First-principles data

formula & symmetry & case & method & remark & top zone-centre optical mode [1/cm] & measured \\
\hline
Cd2SSe & P3m1 & ε_biax = -3% in the (0001) plane & DFT (PBEsol) & without LO-TO splitting & 277 & - \\
InGaSe2 & - & 2D sheet, +2.25% equibiaxial in-plane strain & DFT (r2SCAN) & without LO-TO splitting & 259 & - \\
wurtzite InAs & P63mc & ε_biax = -1.2% in the (11-20) plane & DFT-LDA & without LO-TO splitting & 220 & InAs (P63mc): highest zone-centre phonon = 217.2 cm⁻¹ (nanostructure, 78 K, Raman scattering) \\
wurtzite CdS & P63mc & - & DFT (r2SCAN) & without LO-TO splitting & 297 & CdS (F-43m): highest zone-centre phonon = 246 cm⁻¹ (film, 4.1 nm, 100 K, in situ resonant Raman) \\
LiSbSe2 & - & sheet & DFT (PBEsol) & without LO-TO splitting & 277 & - \\
In2AlAs2Sb & Imm2 & - & PET-OMat-S (machine-learned potential) & without LO-TO splitting & 316 & - \\
BaSrTi2O6 & Amm2 & ε_biax = -1.2% in the (001) plane & DFT (PBEsol) & without LO-TO splitting & 754 & - \\
Al2S3 & R-3c & ε_biax = +2% in the (0001) plane & SevenNet-l3i5 (machine-learned potential) & without LO-TO splitting & 397 & - \\
CuPt-ordered Ga2AsSb & R3m & - & PET-OMat-S (machine-learned potential) & without LO-TO splitting & 239 & - \\
NaTl-type NaIn & - & - & DFT (PBEsol) & without LO-TO splitting & 186 & - \\
tetragonal WO3 & P4/nmm & - & DFT (PBEsol) & without LO-TO splitting & 1029 & - \\
CdI2-type PdTe2 & - & - & PET-MAD-S 1.6 (machine-learned potential) & without LO-TO splitting & 176 & - \\
Al2SeS & P-6m2 & ε_biax = -1.5% in the (0001) plane & PBE+D3(BJ) & without LO-TO splitting & 493 & - \\
KScTi2O6 & P4/mmm & - & PET-OMat-S (machine-learned potential) & without LO-TO splitting & 814 & - \\
ZnGaAlSe4 & I-4 & at p = 1 GPa & DFT (r2SCAN) & without LO-TO splitting & 375 & - \\
NiTaNbMo3 & Cmm2 & - & PET-OMat-S (machine-learned potential) & without LO-TO splitting & 245 & - \\
MgZn2O3 & I-4m2 & - & DFT (PBEsol) & without LO-TO splitting & 576 & - \\
In3GaNAs3 & Pm & - & DFT (PBE) & without LO-TO splitting & 458 & - \\
Mo6RuNi & Pm-3 & - & PET-OMat-S (machine-learned potential) & without LO-TO splitting & 274 & - \\
TaNbC2 & R-3m & [0001] axis strained uniaxially by +2.25% & MACE-MPA-0 (machine-learned potential) & without LO-TO splitting & 654 & - \\
Sm2TiAlO6 & R-3 & - & SevenNet-0 (machine-learned potential) & without LO-TO splitting & 671 & - \\
InAl3N4 & P3m1 & - & PET-OMat-S (machine-learned potential) & without LO-TO splitting & 800 & - \\
NbPI & P-6m2 & - & vdW-DF-cx & without LO-TO splitting & 289 & - \\
BaMgS2 & R-3m & - & DFT (PBE) & doubtful; without LO-TO splitting & 311 & - \\